{"formula": "FeInO3", "sg": "R32", "xc": "GGA-PBE", "remark": "not the ground state", "maximum spin magnetic moment on a single atom [μ_B]": 4.041}
{"formula": "manganese(II) titanate", "sg": "R3c", "case": "under 8 GPa pressure", "lab value": "MnTiO3 (R3c) at ambient pressure: ordered moment 3.9 μB (for Mn, 2 K, neutron diffraction)", "xc": "GGA-PBEsol", "maximum spin magnetic moment on a single atom [μ_B]": 4.042}
{"formula": "LuZn4FeO7", "sg": "P6_3/mmc", "xc": "PBE+U", "maximum spin magnetic moment on a single atom [μ_B]": 4.320}
{"formula": "CsRbMn2F10", "sg": "Pmc21", "xc": "PBE+U", "maximum spin magnetic moment on a single atom [μ_B]": 2.960}
{"formula": "Bi2AlFeO6", "sg": "Cm", "case": "with the lattice vectors of Bi2RuFeO6", "xc": "WC", "maximum spin magnetic moment on a single atom [μ_B]": 3.735}
{"formula": "RbNiCl3", "sg": "P63/mmc", "case": "+2% uniaxial strain along [0001], other dimensions held", "lab value": "unstrained RbNiCl3 (P63/mmc): ordered moment 1.3 μB (for Ni, at a low temperature, by neutron scattering)", "xc": "PBE+U", "maximum spin magnetic moment on a single atom [μ_B]": 1.689}
{"formula": "Eu4OBr6", "sg": "P6_3mc", "xc": "PBE+U", "maximum spin magnetic moment on a single atom [μ_B]": 6.740}
{"formula": "ordered Ba0.5Sr0.5MnO3", "sg": "Fm-3m", "xc": "GGA-PBE", "remark": "not the ground state", "maximum spin magnetic moment on a single atom [μ_B]": 2.486}
{"formula": "Fe3CoNi", "sg": "R3m", "xc": "GGA-PBEsol", "maximum spin magnetic moment on a single atom [μ_B]": 2.234}
{"formula": "O3-NaCrO2", "sg": "R-3m", "case": "at 5 GPa", "xc": "SCAN", "maximum spin magnetic moment on a single atom [μ_B]": 2.859}
{"formula": "potassium tetrafluorocuprate(II)", "sg": "Fmmm", "xc": "LDA", "remark": "not the ground state", "maximum spin magnetic moment on a single atom [μ_B]": 0.007}
{"formula": "Li2MnO2", "sg": "P-3m1", "case": "+1.5% uniaxial strain along [0001], other dimensions held", "xc": "LDA", "maximum spin magnetic moment on a single atom [μ_B]": 4.288}
{"formula": "sodium ferrate", "sg": "Cmcm", "case": "ferromagnetic order", "xc": "LDA+U", "maximum spin magnetic moment on a single atom [μ_B]": 1.354}
{"formula": "Rb3MnF6", "sg": "I4/mmm", "xc": "GGA-PBEsol", "maximum spin magnetic moment on a single atom [μ_B]": 3.585}
{"formula": "GdTiO3", "sg": "Pm-3m", "xc": "GGA-PBEsol", "maximum spin magnetic moment on a single atom [μ_B]": 6.517}
{"formula": "Nb3Mn2CoSi3", "sg": "Amm2", "xc": "GGA-PBE", "maximum spin magnetic moment on a single atom [μ_B]": 1.430}